[HISS] Cd2HgMgTe4 in #6: computed electronic band gap = 1.6 eV
[PBEsol+SOC] NdOSbTa in #129: net magnetic moment μ = 0.7 μB per atom
[PBEsol] Al3AsInSb3 in #6: cell volume per atom = 29 Å3/atom
[PBEsol] IrNb3Ni2 in #123: density of states N(E) averaged over approximately E_F ± 0.4 eV = 0.930 states/eV per atom
[MS1] As2GaIn in #26 (remark: doubtful: it includes the strain energy of another functional's geometry): ΔH_f = -0.3 eV atom⁻¹
[DSH] SiSn in #186, (0001) in-plane biaxial strain of -1.5%: computed E_g^dir = 1.156 eV
[PBEsol] Al2Pd3 in #139: bulk modulus B_0 = 173 GPa
[LDA] GeSc2Se4 in #12: computed electronic band gap = 0.3 eV
[HSE06] As4Ga3In in #38: calculated density = 5.328 g/cm³, ⟨d_NN⟩ = 2.482 Å, lattice constant a = 4.093 Å, lattice constant b = 8.194 Å, c = 11.59 Å, average distance from Ga to its 4 nearest neighbors = 2.483 Å
[HSE06] CdGaZn2 in #123, same cell size and shape as AuZn2Ga: density of states N(E) averaged over approximately E_F ± 0.2 eV = 0.230 states/eV per atom
[HSE06] PtSiZn in #129 (remark: doubtful: it includes the strain energy of another functional's geometry): ΔH_f = -0.5 eV atom⁻¹
[PET-OMAD-S (machine-learned potential)] B6Nb2Ti in #166: bulk modulus B_0 = 237 GPa
[GW (G₀W₀@r²SCAN)] Ca2N4SnZr in #10, under 4 GPa: computed E_g^dir = 2.212 eV
[LDA] Br6SnSr in #225: elastic stiffness c11 = 62.50 GPa, elastic stiffness c12 = 3.91 GPa, elastic stiffness c44 = 0.16 GPa
[PBEsol] calcium oxide, +0.8% [110] uniaxial strain (remark: without LO-TO splitting): ω_max(Γ) = 281 cm^-1 [expt.: unstrained CaO (Fm-3m): highest zone-centre phonon = 311 cm⁻¹]
[rVV10] BrI5La2 in #38: cell volume per atom = 38 Å3/atom